With DFT-PBE, we obtain for potassium on the strontium site (K_Sr) in SrAg₅ in P6/mmm, No. 191 (16.7% K) a lattice constant a of 5.738 Å, a lattice constant c of 4.702 Å, a mean distance from the doped site to its 18 nearest neighbours of 3.591 Å and a change in volume per atom of 0.091 %.
With DFT-PBEsol, we obtain for a neutral germanium-on-tellurium antisite defect (Ge_Te) in a sheet of Ge₄S₂SeTe (32-atom cell, from the pure elements) a defect formation energy of 1.87 eV.
Calculations on a (112̄0)-oriented surface of AlBNSb in P3m1, No. 156 (5.1 Å film) with PET-OMat-S (machine-learned potential) yield a surface energy of 0.42 J/m2.
With DFT-PBEsol, we obtain for Cu₂Ga₂SeS₃ in I4/mmm, No. 139 a volume of 16.1 Å³/atom.
Calculations on antimony on the lead site (Sb_Pb) in PbSiGe₂ in Pmm2, No. 25 (1 in 8) with DFT-PBE yield a density of states within about 0.4 eV of the Fermi level of 0.161 states/eV per atom.
Measurements on CuCrS2 (R3m) find an ordered moment of 2.37 μB (for Cr, by neutron diffraction). Measurements on CuCrS2 (R3m) find a band gap of 0.83 eV (nanostructure, UV-vis-NIR absorption). With HSE03, we obtain for copper chromium disulfide in R3m, No. 160 a calculated widest gap near the Fermi level of 0.838 eV, a calculated gap between filled and empty levels of 0.838 eV and a largest spin moment on one atom of 3.117 μB.
With PET-MAD-S 1.6 (machine-learned potential), we obtain for a (1 0 0)-oriented surface of HfTi₃ in Imm2, No. 44 (7.5 Å film) a surface energy of 2.08 J/m2.
With PBE+D3(BJ), we obtain for bismuth on the selenium site (Bi_Se) in HfSeTe in P3m1, No. 156 (1 in 9) a lattice constant a of 3.794 Å, a lattice constant c of 6.421 Å, a mean distance from the doped site to its 3 nearest neighbours of 2.930 Å and a change in volume per atom of 0.749 %.
With MACE-MPA-0+D3(BJ) (machine-learned potential), we obtain for a (1 0 0)-oriented surface of Mg₅ZnO₆ in C2/m, No. 12 (19.2 Å film) a surface energy of 1.17 J/m2.
Calculations on B2 YCu with DFT-PBE yield a density of states within about 0.2 eV of the Fermi level of 0.587 states/eV per atom and a mean Fermi velocity of 5.823 10⁵ m/s.
With DFT (LDA), we obtain for an atomically thin sheet of PtPBr in P3m1, No. 156 (2 layers) (remark: doubtful) an ionization energy of 5.54 eV.
With DFT-PBE, we obtain for BaSr₂Co₃O₆ in C2, No. 5 a calculated band gap of 0.00 eV.
Calculations on a (1 0 0)-oriented surface of Hg₂MgSTe₂ in Imm2, No. 44 (6.7 Å film) with DFT-PBE yield an electron affinity of 4.31 eV.
Calculations on a neutral selenium-on-palladium antisite defect (Se_Pd) in palladium diselenide in Pa3̄, No. 205 (24-atom cell) with DFT-PBE yield a mean outward shift of the defect site's first shell of neighbours of 0.148 Å and a largest shift of a host atom of 0.149 Å.
With PBE+D3(BJ), we obtain for a sheet of Ga2SeS in R3m (3 layers) (remark: doubtful) an electron affinity of 4.56 eV.
With PBE+D3(BJ), we obtain for Nb₃SeS₅ in Cm, No. 8 (remark: doubtful) a density of states within about 0.4 eV of the Fermi level of 0.686 states/eV per atom.